DFT results

Crystal; Symmetry; Functional; Remark; Calculated energy gap [eV]; measured
Sn2TiTaO6; Pmm2; DFT-LDA; doubtful: a missing or small moment may come from starting with too little spin, or none; 0.0; -
ordered In0.5Ga0.5P; R-3m; r2SCAN meta-GGA; -; 0.0; In0.5Ga0.5P (alloy, F-43m): band gap 1.9 eV (295 K)